Simulation summary

At the DFT (PBEsol) level, Bi2Sb2SeSTe4 [Cm] shows a formation energy of -0.2 eV per atom.
According to DFT (PBEsol), a (100)-oriented surface of Li2Sn5 [#127] (5.1 Å film) has a density of states within about 0.2 eV of the Fermi level of 0.429 states/eV per atom.
At the DFT (r2SCAN) level, substitutional vanadium on the Nb site (site 1 of 2) in TaNb3Se8 [#10] (1 in 6) shows a density of states within about 0.4 eV of the Fermi level of 0.490 states/eV per atom, a spin polarisation near the Fermi level of 33.71 %, a net spin moment of the cell of 5.728 μB and a largest spin moment on one atom of 2.022 μB.
At the DFT (PBEsol) level, Si3GeO8 [#156] shows a volume of 18 Å³ per atom.
According to PBE+D3(BJ), Cd_Ga (next to 1 Ga and 3 Te) in Ga2TeSe [#187] (1 in 16) (remark: doubtful) has a net spin moment of the cell of 0.309 μB and a largest spin moment on one atom of 0.012 μB.
At the DFT (PBE) level, a (001)-oriented surface of rock-salt ZrN (6.8 Å film) shows a density of states within about 0.2 eV of the Fermi level of 0.319 states/eV per atom.
At the PET-OMAD-S (machine-learned potential) level, Ga3Al2AsSb4 [Imm2] shows an elastic Debye temperature of 261.2 K.
At the DFT (PBE) level, HfTi2Ta2NbN6 [#25] shows a mean distance from Ta to its 6 nearest neighbours of 2.205 Å.
According to DFT (r2SCAN), neutral Va_S (next to 2 Ag, 1 As and 1 Hg) in laffittite (AgHgAsS3) (36-atom cell, from the pure elements) has a formation energy of 1.8 eV.
Measurements on ZnSb (Pbca) find a = 6.218, b = 7.741, c = 8.115 Å (diffraction, on the paper's own axes). At the DFT (r2SCAN) level, orthorhombic ZnSb [#61] shows a lattice constant a of 6.217 Å, a lattice constant b of 7.735 Å and a lattice constant c of 8.136 Å.
In the lab, MnPt3 (Pm-3m) shows an ordered moment of 3.6 μB (Cu3Au type, for Mn, 77 K, neutron diffraction and magnetization). According to DFT (r2SCAN), L12 MnPt3 [#221] has a density of states within about 0.4 eV of the Fermi level of 0.690 states/eV per atom, a spin polarisation near the Fermi level of 14.90 % and a largest spin moment on one atom of 4.089 μB.
At the DFT (PBE) level, LaPt3Si [Pm] shows a density of states within about 0.4 eV of the Fermi level of 0.483 states/eV per atom.
At the DFT (r2SCAN) level, neutral Si_Mg in BaMg2Zn2Si3 [#115] (32-atom cell) shows a density of states within about 0.4 eV of the Fermi level of 0.175 states/eV per atom.
At the rVV10 level, GeO [P4/nmm] shows an elastic constant C11 of 97.91 GPa, an elastic constant C12 of 113.5 GPa, an elastic constant C13 of 13.00 GPa, an elastic constant C33 of 35.71 GPa and an elastic constant C44 of 21.54 GPa.
According to DFT (PBE), neutral Ge_W (next to 2 Ge and 8 Si) in W3Ge2Si4 [#42] (27-atom cell, from the pure elements) has a formation energy of 4.3 eV.
According to HSE06@PBE, a (11-20)-oriented surface of InGaP2 [#156] (6.1 Å film) has an ionization potential of 5.9 eV.